SmFe3(BO3)4 (R32): theory against experiment

### Volume
| source | value | notes |
|---|---|---|
| experiment | 10.03 Å³/atom | 293 K, diffraction |
| r2SCAN+U | 10.11 Å³/atom | calculated |